PET-OMAD-S (machine-learned potential) predicts that TaAl intermetallic [P2_1/m] has a bulk modulus K of 154 GPa.
DFT (PBEsol) predicts that barium palladium silver carbide (Ba2PdAgC) [P4/mmm] has a bulk modulus K of 53 GPa.
r2SCAN meta-GGA predicts that zinc-blende BeSe [F-43m] has a bulk modulus K of 80 GPa. Experimentally, BeSe (F-43m) has a bulk modulus of 92.2 GPa (zinc blende (B3), powder, 300 K).
DFT (PBEsol) gives NaAlHf2O6 [R3] a bulk modulus K of 158 GPa.
DFT (PBEsol) gives cubic HgF2 a bulk modulus K of 102 GPa. Experiment gives it a bulk modulus of 94.4 GPa (powder, high-pressure X-ray diffraction).
PET-MAD-S 1.6 (machine-learned potential) predicts that potassium gallium telluride (KGaTe2) [I4/mcm] has a bulk modulus K of 21 GPa.
SevenNet-0 (machine-learned potential) gives InScTi2Ag2 intermetallic [I4mm] a bulk modulus K of 90 GPa.
PET-OMAD-S (machine-learned potential) predicts that BiSeO [I4/mmm] has a bulk modulus K of 73 GPa.